{"formula": "SSeSn", "sg": "#12", "case": "uniaxial strain ε = +1% along [010]", "xc": "PBEsol0", "theoretical E_gap [eV]": 1.9, "lab value": "SSeSn (alloy, P-3m1): band gap 1.59 eV (nanostructure, diffuse reflectance)"}
{"formula": "CdSe2Zn", "sg": "#160", "xc": "PBE0@PBE", "theoretical E_gap [eV]": 2.3, "lab value": "CdSe2Zn (alloy, F-43m): band gap 2.1 eV (experimental value quoted from Adachi's 2009 compilation)"}
{"formula": "AlGaN2", "sg": "#156", "case": "uniaxial strain ε = +0.5% along [1-100]", "xc": "mBJ", "theoretical E_gap [eV]": 4.0}
{"formula": "HgS2Zn", "sg": "#156", "case": "biaxial ε_∥ = -2.4%, (0001) plane", "xc": "HSE06@PBE", "theoretical E_gap [eV]": 1.4}